## ZnPt$_{2}$Sc (I4/mmm), -2.25% uniaxial deformation along [100]
HISS results
volume: 15 Å³ per atom

## ZnWO4 (P2/c), -1.2% uniaxial strain along [001]
r²SCAN results
remark: without LO-TO splitting
top optical phonon: 902 cm⁻¹
lab value: unstrained ZnWO4 (wolframite, monoclinic, P2/c): highest zone-centre phonon = 908 cm⁻¹ (powder, 300 K, Raman scattering)

## Pb$_{2}$SeTe (R3m)
HISS results
calculated smallest direct gap: 1.785 eV
lab value: PbSe0.5Te0.5 (alloy, Fm-3m): band gap = 0.3 eV (300 K, optical gap)

## wurtzite CdSe, -2.25% strain along [11$\bar{2}$0], no Poisson relaxation
DD-r2SCANH results
calculated smallest direct gap: 1.679 eV
lab value: unstrained CdSe (P63mc): band gap = 1.7 eV (300 K)

## ordered Ge0.5Sn0.5Te0.25S0.25Se0.5 (Cm)
GGA-PBEsol results
density: 5.915 g/cm³
mean distance to the nearest neighbour: 2.644 Å
lattice constant a: 14.01 Å
lattice constant b: 4.077 Å
lattice constant c: 8.369 Å
β of the conventional cell: 124.7 °

## Rb4SnPbAs4 (I222)
optB88-vdW results
volume: 38 Å³ per atom

## Zn$_{2}$Mg$_{2}$La (C2/m)
BEEF-vdW results
volume: 24 Å³ per atom

## PbSnAu$_{2}$Ag$_{2}$O$_{4}$ (C2)
LDA results
remark: doubtful: it includes the strain energy of another functional's geometry
energy of mixing from AgAuPbO2 and AgAuSnO2 in the C2/c structure: -4.164 meV/atom

## Cs2Sr2PAs (P4mm)
r²SCAN results
volume: 40 Å³ per atom

## Be$_{2}$Li$_{3}$NaS$_{4}$ (Cm)
r²SCAN results
density: 2.003 g/cm³
mean distance to the nearest neighbour: 2.287 Å
lattice constant a: 11.75 Å
lattice constant b: 5.328 Å
lattice constant c: 5.772 Å
β of the conventional cell: 119.3 °

## In$_{2}$CuAsTe$_{2}$ (I$\bar{4}$m2)
GGA-PBEsol results
lowest optical phonon at the zone centre (negative if imaginary): 41.43 cm⁻¹

## BaPdPO6 (P312)
HSE results
remark: without LO-TO splitting
top optical phonon: 766 cm⁻¹

## CaFI (P4/nmm)
GGA-PBEsol results
energy of formation: -2.9 eV per atom

## AlB2P2Sb (P3m1)
LDA results
volume: 16 Å³ per atom

## PdKRb$_{2}$Cl$_{4}$F$_{2}$ (C2/m)
PBEsol+DMFT results
largest lasting moment of a d shell in the paramagnet: 0.769 μB
largest instantaneous moment of a d shell: 1.201 μB

## PtSn$_{2}$NbTe$_{8}$ (P2/m)
HSE06+D3(BJ) results
calculated band gap: 0.0 eV

## MgGeSe3 (R-3)
HSE results
volume: 22 Å³ per atom

## PdY$_{3}$Ba (Pm$\bar{3}$m)
AM05 results
energy of formation: -0.2 eV per atom

## SrBaCs$_{2}$Cl$_{6}$ (P4/m)
HSE results
volume: 38 Å³ per atom

## Na$_{3}$KTe$_{2}$ (P$\bar{4}$m2)
AM05 results
lowest optical phonon at the zone centre (negative if imaginary): 62.81 cm⁻¹

## CaZnGe (F-43m), on the lattice of CaZnSn
GGA-PBEsol results
mean distance to the nearest neighbour: 2.857 Å
mean distance from the Ge site to its 4 nearest neighbours: 2.857 Å

## AgBO$_{2}$ (C2/m)
GGA-PBEsol results
volume: 12 Å³ per atom

## FeTa$_{5}$ (P4/mmm), +2.4% biaxial strain in (100), no Poisson relaxation
EAM (force field) results
energy relative to the unstrained cell: 21.91 meV/atom
mean in-plane stress, positive in tension: 8.449 GPa

## RuHfY$_{4}$ (P4/mmm)
HSE results
calculated band gap: 0.0 eV

## BaAl2 (Fd-3m)
PET-OMAD-S (machine-learned potential) results
energy of formation: -0.2 eV per atom

## Ni$_{2}$Pt$_{2}$Cr (C2/m)
r²SCAN results
remark: not the ground state
density of states within about 0.2 eV of the Fermi level: 1.134 states/eV per atom
spin polarisation near the Fermi level: -3.42 %
largest spin moment on one atom: 2.914 μB

## Zr$_{2}$Lu$_{3}$YP$_{6}$ (Amm2), +1.5% biaxial strain in (010), no Poisson relaxation
GGA-PBEsol results
remark: without LO-TO splitting
top optical phonon: 351 cm⁻¹

## Ga$_{2}$Ir$_{3}$Sr (P6/mmm)
GGA-PBEsol results
volume: 17 Å³ per atom

## RbTaO3 (Pm-3m), on the lattice of KTaO3
HLE17 results
calculated band gap: 2.3 eV

## Al$_{5}$Ni$_{4}$Rh (P4/mmm)
r²SCAN results
lattice constant a: 2.885 Å
lattice constant c: 14.49 Å
density: 6.509 g/cm³
mean distance to the nearest neighbour: 2.494 Å

## AlRu$_{2}$Sc$_{2}$ (Immm), biaxially strained by -0.8% in the (001) plane
r²SCAN results
remark: without LO-TO splitting
top optical phonon: 378 cm⁻¹

## Mg$_{3}$Co$_{2}$Nb$_{3}$ (P$\bar{6}$2m)
PET-OMat-S (machine-learned potential) results
bulk modulus: 120 GPa